When Br4GaLi (I-4) is calculated with r2SCAN meta-GGA, the net magnetization is 0.00 μB per atom. We ran r2SCAN meta-GGA on KLi6Ti8B24 (P6/mmm) and found that its bulk modulus is 91 GPa. When a (100) slab of As2Ir4Si3Te3 (P-1) is calculated with r²SCAN+rVV10, the γ_surf is 1.09 J m⁻². When BiO6Pm3 (Ia-3) is calculated with r2SCAN meta-GGA, the density is 7.30 g/cc and the energy relative to competing phases is 40 meV/atom. When Cs2CuP (Cmcm) is calculated with r²SCAN+rVV10, the bulk modulus is 23 GPa. We ran r²SCAN+rVV10 on BeHf8NaTe4 (I-4) and found that its density is 9.24 g/cc, its energy relative to competing phases is 187 meV/atom, its cohesion energy is 5.29 eV per atom and its N(EF) is 0.49 per eV per atom. When CsCu6 (P-3m1) (NSP calculation) is calculated with r2SCAN meta-GGA, the density is 5.05 g/cc, the cohesion energy is 3.29 eV per atom and the N(EF) is 0.463 per eV per atom. When a (100) slab of COZr2 (Fd-3m) is calculated with r2SCAN meta-GGA, the γ_surf is 1.70 J m⁻². When Ba2F3LuO2S4Si2 (P4/mmm) is calculated with an estimate of Ce³⁺'s light (PBEsol ΔSCF and a learned potential's force constants), the estimated Stokes shift for trivalent cerium is 0.22 eV and the est. emission FWHM per band (Ce³⁺ doublet, 300 K) is 189 meV. We ran r2SCAN meta-GGA on CsIr17Nb2 (P-3m1) and found that its net magnetization is 0.00 μB per atom. When the (10-1) surface of (NH4)2ThW6(HS3)2(S2)4S2Cl12 (P-1) (against: water) is calculated with band alignment (HSE06, as a correction to r²SCAN+rVV10) (remark: about 0.8 eV less on a face of like energy), the CBM energy above the H⁺/H₂ level at pH 7 (HSE06) is 1.15 eV. When the (331) surface of InAlF6 (Fm-3m) is calculated with r2SCAN meta-GGA, the γ_surf is 0.95 J m⁻².